First-principles data

Task: estimate the r2SCAN meta-GGA result for Pt3Sb2S2 [I213].
Answer: first-neighbor distance r(Pt–S) 2.34 Å and first-neighbor distance r(Pt–Sb) 2.69 Å

Task: estimate the r2SCAN meta-GGA result for barytocalcite barium calcium carbonate.
Answer: G 29.8 GPa, modulus of elasticity in tension 77.2 GPa, transverse contraction ratio 0.30, ρ_calc 3.70 g/cm^3, bulk modulus 60.5 GPa and universal elastic anisotropy index 1.3
When BaCa(CO3)2 (P21/m) is measured, the density is 3.71 g/cm³ (barytocalcite) and the bulk modulus is 57 GPa (barytocalcite, monoclinic, single crystal, 300 K, high-pressure single-crystal and powder XRD).

Q: What does r2SCAN meta-GGA give for Sn3Mo2Zr4C3 [C2/c]?
A: The density of states at the Fermi energy is 0.52 per eV per atom.

Task: estimate the r2SCAN+rVV10 result for SnSrCs2Cl6 [Fm-3m].
Answer: energy above the convex hull 49 meV per atom, cohesive energy 3.65 eV/atom, ρ_calc 3.25 g/cm^3 and formation energy E_f calculated with spin–orbit coupling (SOC) -2.166 eV/atom

Task: estimate the r2SCAN meta-GGA result for FeZn13 [C2/m].
Answer: Fe 3d PDOS at E_F (states/eV/Fe atom) 0.88 and Zn 3d PDOS at E_F (states/eV/Zn atom) 0.006

Task: estimate the HSE06 hybrid DFT result for AlGaK2Se4 [I-4].
Answer: calculated E_g^dir 3.22 eV and calculated E_g^SOC 3.18 eV

Task: estimate the r2SCAN+U result for MoScSr2O6 [P21/c].
Answer: per-atom electron population of the occupied Sc(3d) states 1.3, occupied Sc 3d band centre relative to the VBM -4.13 eV, per-atom electron population of the occupied Mo(4d) states 3.5, occupied Mo 4d band centre relative to the VBM -5.08 eV, per-atom electron population of the occupied O(2p) states 5.1 and occupied O 2p band centre relative to the VBM -3.63 eV

Task: estimate the r2SCAN+U result for Ca2Fe2Si5O15H [P-1].
Answer: hydrogen electric field gradient (V_zz) 2.40 ×10²¹ V/m², EFG asymmetry parameter η at the H site 0.17, magnitude of e²qQ/h at the H site 0.166 MHz and highest H NQR frequency 0.132 MHz